Calculated properties

Fe2RhSi [No. 131] | r2SCAN meta-GGA | calculated bandgap: 0.00 eV
Ba4O12Ru3Zr [No. 166] | r2SCAN meta-GGA | magnetic moment: 0.00 μB/atom
F7Mo2Tl [No. 139] | HSE06 hybrid DFT | calculated bandgap: 3.35 eV
CuNaSb [No. 194] | r2SCAN meta-GGA | G-modulus: 15 GPa | Young's modulus E: 40 GPa
NiPd3Zn [No. 129], u: 6.7, double counting: fixed, kelvin: 600 | PBEsol+DMFT at 600 K with U = 6.7 eV and a fixed double counting | magnetic-ion share of the DMFT DOS at the gap edge where that share is smaller (0 if gapless or if a wide band sets the gap): 0.0 %
BaCsP [No. 129] | r2SCAN meta-GGA | average volume per atom: 43.1 A^3/atom
HgO4Rb2Sn [No. 123] | r2SCANh | formation energy: -1.31 eV atom⁻¹
lithium strontium orthosilicate [No. 152] | r2SCAN meta-GGA | magnetic moment: 0.00 μB/atom
thallium calcium bromide [No. 62] | HSE06 with spin-orbit coupling | E_g^dir − E_g (HSE06+SOC): 0.02 eV
Ca2LiPt [No. 225] | r2SCAN meta-GGA | magnetic moment: 0.00 μB/atom
Ag2BaS2 [No. 164] | r2SCAN+rVV10 | average volume per atom: 23.6 A^3/atom; vs expt.: volume = 23.97 Å³/atom (diffraction)
LiCrV6O8 [P2/m] | r2SCAN+U | average volume per atom: 9.6 A^3/atom
Fe7Pt [No. 229], transition: Curie | PBE linear response | Curie-Weiss temperature from linear response: 1635 K | spin-wave bandwidth (linear response): 746 meV
BiLaOSe2 [No. 129] | a Pourbaix diagram (r2SCAN, with tabulated energies of ions and oxides) | maximum fraction of atoms other than O and H dissolved or released as gas at pH 7 between −0.7 and 0.7 V: 75 % | Pilling–Bedworth ratio for the O-containing solids formed at the material's least stable point from −0.7 to 0.7 V at pH 7: 0.0 | max. ΔG_pbx (pH 7, −0.7 to 0.7 V): 0.53 eV atom⁻¹
Cl3Nb2S [No. 12] | r2SCAN meta-GGA | density: 3.95 g/cc | cohesive energy per atom: 4.67 eV atom⁻¹
LiCdBO3 [P-6] | an optimally tuned hybrid with spin-orbit coupling | calculated bandgap: 5.37 eV
AgGeInS4 [No. 82] | r2SCAN+rVV10 | density: 4.40 g/cc | energy above the convex hull of competing phases: -5 meV per atom | cohesive energy per atom: 3.67 eV atom⁻¹
F7O2P3 [No. 1] | HSE06 hybrid DFT | calculated E_g (direct): 6.90 eV
F39K35Pt [No. 83] | HSE06 hybrid DFT | calculated bandgap: 4.80 eV
BaLiMnO3 [No. 71] | r2SCAN+U | largest local moment: 3.22 μ_B | magnetization: 0.52 T
CaO3Ta [No. 62] | r2SCAN meta-GGA | average volume per atom: 12.2 A^3/atom
GdPdAuIn [F-43m] | r2SCAN meta-GGA | magnetic moment: 1.82 μB/atom
NaCuZnF6 [R-3] | r2SCAN meta-GGA | average volume per atom: 12.2 A^3/atom
Mn5O10Rb2 [No. 12] | r2SCAN meta-GGA | average volume per atom: 11.7 A^3/atom
PbSb2O6-type calcium metaantimonate | r2SCAN+rVV10 | magnetic moment: 0.00 μB/atom
Na3P11 [No. 60] | HSE06 hybrid DFT | average volume per atom: 23.5 A^3/atom; vs expt.: volume = 22.77 Å³/atom (diffraction)
Li5O30Te7V3 [No. 1] | r2SCAN+U | average volume per atom: 12.4 A^3/atom
Cs2AuO2Br [Cmcm] | r2SCAN+rVV10 | density: 6.08 g/cc | energy above the convex hull of competing phases: 24 meV per atom | cohesive energy per atom: 3.36 eV atom⁻¹
BeGdIr4 [No. 65] | r2SCAN meta-GGA | average volume per atom: 15.6 A^3/atom
Cu3LiSSe [No. 11] | r2SCAN meta-GGA | magnetic moment: 0.00 μB/atom
Rb2S2TeTi [No. 63] | HSE06 with spin-orbit coupling | E_g,dir − E_g (HSE06+SOC): 0.00 eV | SOC-induced band gap narrowing (HSE06): 0.04 eV
B3Sc6Sn2 [No. 139] | r2SCAN meta-GGA | average volume per atom: 18.9 A^3/atom